[MACE-MPA-0 (machine-learned potential)] scandium gadolinium oxide (ScGdO3) in P3m1 (remark: without LO-TO splitting): highest optical phonon frequency at Γ = 532 cm-1 [measured: ScGdO3 (Pnma): highest zone-centre phonon = 669 cm⁻¹ (single crystal, polarized Raman scattering at room temperature)]
[r2SCAN+D4] aluminum bismuth oxide (AlBiO3) in R-3, +2.4% biaxial strain parallel to (0001), zero out-of-plane strain (remark: without LO-TO splitting): highest optical phonon frequency at Γ = 716 cm-1
[PET-OMAD-S+D3(BJ) (machine-learned potential)] Ga8N5P3 in P3m1 (remark: without LO-TO splitting): highest optical phonon frequency at Γ = 662 cm-1
[PET-MAD-S 1.6 (machine-learned potential)] Cs2ZrF4I2 in P4/mmm (remark: without LO-TO splitting): highest optical phonon frequency at Γ = 552 cm-1
[PET-OMat-S (machine-learned potential)] Nb2CPb in P6_3/mmc (remark: without LO-TO splitting): highest optical phonon frequency at Γ = 597 cm-1
[PET-OMat-S (machine-learned potential)] magnesium cadmium zinc oxide (Mg2CdZn3O6) in R3, uniaxially strained by +2.4% along [0001], zero transverse strain (remark: without LO-TO splitting): highest optical phonon frequency at Γ = 538 cm-1
[LDA] Hg2SeS in P-4m2 (remark: without LO-TO splitting): highest optical phonon frequency at Γ = 237 cm-1
[PET-MAD-S 1.6 (machine-learned potential)] MoSiC2 in P3m1, +1% (10-10) biaxial strain (remark: without LO-TO splitting): highest optical phonon frequency at Γ = 761 cm-1